Q: What does r²SCANh give for a Sr_La center (7-fold site) in YLa₅O₉ (space group P31m) (1-in-10 replacement)?
A: The calculated largest energy gap near the Fermi level is 4.814 eV, the total spin moment per cell is 1 Bohr magnetons and the largest atomic spin magnetic moment is 0.110 Bohr magnetons.

Q: What does LDA give for an I_Se center (site 4 of 4) in 4M-YSeF (1-in-16 replacement)?
A: The calculated largest energy gap near the Fermi level is 2.037 eV and the calculated HOMO-LUMO gap is 0.000 eV.

Q: What does r²SCANh give for Si substituting for O in Li2O (space group Fm-3m) (1 in 16) (remark: doubtful)?
A: The calculated largest energy gap near the Fermi level is 1.919 eV.
In experiments on undoped Li2O (Fm-3m), the band gap is 8.0 eV (single crystal).

Q: What does HSE06 give for a neutral v_O center (3-fold site) in InAgSeO₅ (space group C2/c) (calculated in a cell of 32 atoms)?
A: The calculated largest energy gap near the Fermi level is 2.407 eV and the calculated HOMO-LUMO gap is 2.407 eV.

Task: estimate the BEEF-vdW result for a neutral v_Sc center in GaScN₂ (space group R3̄m) (calculated in a cell of 28 atoms) (remark: doubtful: the moment doesn't fit the electron count, so bands are partly filled on this k-mesh).
Answer: calculated largest energy gap near the Fermi level 1.770 eV and calculated HOMO-LUMO gap 0.000 eV

Q: What does HSE06 give for Hg substituting for Cd in wurtzite-stannite Cu2CdGeS4 (space group Pmn21) (25% Hg)?
A: The calculated largest energy gap near the Fermi level is 1.565 eV and the calculated HOMO-LUMO gap is 1.565 eV.
In the lab, undoped Cu2CdGeS4 (orthorhombic wurtzite-like, Pmn21) shows a band gap of 2.05 eV (quoted from earlier experiment).

Task: estimate the HSE06 result for a Sc_Hf center in BaB₂HfO₆ (space group R3̄) (1-in-4 replacement).
Answer: calculated largest energy gap near the Fermi level 5.994 eV, calculated HOMO-LUMO gap 0.164 eV, total spin moment per cell 0.999 Bohr magnetons and largest atomic spin magnetic moment 0.100 Bohr magnetons

Q: What does HSE06 give for Mg3Zn5Se4Te4 (space group Pm)?
A: The calculated largest energy gap near the Fermi level is 2.048 eV and the calculated HOMO-LUMO gap is 2.048 eV.

Q: What does r²SCAN+rVV10 give for rhombohedral CuScO₂?
A: The calculated largest energy gap near the Fermi level is 2.440 eV and the calculated HOMO-LUMO gap is 2.440 eV.
In experiments on it, the optical gap is 3.88 eV (3-layer polytype, powder, UV-vis absorption spectra).

Q: What does r²SCAN+D3(BJ) give for a neutral v_S center (site 1 of 3) in BiCaBS₄ (space group P1̄) (calculated in a cell of 28 atoms)?
A: The calculated largest energy gap near the Fermi level is 1.775 eV and the calculated HOMO-LUMO gap is 1.775 eV.

Task: estimate the r2SCAN result for Al₃GaSb₄ (space group Pm).
Answer: calculated largest energy gap near the Fermi level 0.900 eV and calculated HOMO-LUMO gap 0.900 eV

Q: What does HSE06 give for a Bi_S center (next to 3 Ti) in a sheet of Sn₂Ti₂ZrS₁₀ (1-in-30 replacement)?
A: The calculated largest energy gap near the Fermi level is 0.584 eV and the calculated HOMO-LUMO gap is 0.000 eV.

Q: What does r2SCAN give for Sn₂CdBeAs₄ (space group I4̄2m)?
A: The calculated largest energy gap near the Fermi level is 0.297 eV and the calculated HOMO-LUMO gap is 0.297 eV.

Q: What does OFR2 give for a Cd_Mg center in MgO₂ (space group Pa3̄) (1-in-16 replacement)?
A: The calculated largest energy gap near the Fermi level is 3.659 eV and the calculated HOMO-LUMO gap is 3.659 eV.
In the lab, MgO2 (Pa-3) shows an optical gap of 4.41 eV (nanostructure, UV-Vis absorption).

Q: What does r2SCAN give for an I_S center (next to 1 Ag, 2 Y and 1 Zr) in ZrAgYS₄ (space group Imma) (1-in-16 replacement)?
A: The calculated largest energy gap near the Fermi level is 1.041 eV and the calculated HOMO-LUMO gap is 0.000 eV.

Q: What does HSE06 give for a Se_Cl center in a sheet of CoO₈Cl₂ (1-in-6 replacement) (remark: doubtful)?
A: The calculated largest energy gap near the Fermi level is 2.104 eV.

Task: estimate the HSE06 result for a Zn_In center in Al₂In₂Sc₃N₇ (space group R3̄m) (doped with 25% zinc) (remark: doubtful: the moment doesn't fit the electron count, so bands are partly filled on this k-mesh).
Answer: calculated largest energy gap near the Fermi level 0.433 eV, calculated HOMO-LUMO gap 0.000 eV, total spin moment per cell 0.750 Bohr magnetons and largest atomic spin magnetic moment 0.421 Bohr magnetons

Q: What does HISS give for Hg₅CdSTe₅ (space group Cm) (remark: doubtful)?
A: The calculated largest energy gap near the Fermi level is 0.290 eV and the calculated HOMO-LUMO gap is 0.290 eV.

Task: estimate the HSE06 result for W₂SSeTe₂ (space group P3m1).
Answer: calculated largest energy gap near the Fermi level 0.940 eV and calculated HOMO-LUMO gap 0.940 eV

Q: What does DD-PBE0 give for monoclinic WMgO₄?
A: The calculated largest energy gap near the Fermi level is 5.689 eV and the calculated HOMO-LUMO gap is 5.689 eV.
When it is measured, the band gap is 4.06 eV (wolframite, direct, optical absorption).

Q: What does HSE06 give for OsCsNO₃ (space group Pnma)?
A: The calculated largest energy gap near the Fermi level is 4.501 eV and the calculated HOMO-LUMO gap is 4.501 eV.

Task: estimate the MGGAC result for VMgSiO₅ (space group Cc).
Answer: calculated largest energy gap near the Fermi level 1.320 eV and calculated HOMO-LUMO gap 1.099 eV

Task: estimate the HSE06 result for Bi substituting for Hf in Sr2HfPtO6 (space group C2/m) (1 in 4) (remark: doubtful: the moment doesn't fit the electron count, so bands are partly filled on this k-mesh).
Answer: calculated largest energy gap near the Fermi level 1.375 eV, calculated HOMO-LUMO gap 0.000 eV, total spin moment per cell 0.500 Bohr magnetons and largest atomic spin magnetic moment 0.085 Bohr magnetons

Task: estimate the PBE0 result for RbPS₃ (space group Immm).
Answer: calculated largest energy gap near the Fermi level 3.616 eV and calculated HOMO-LUMO gap 3.616 eV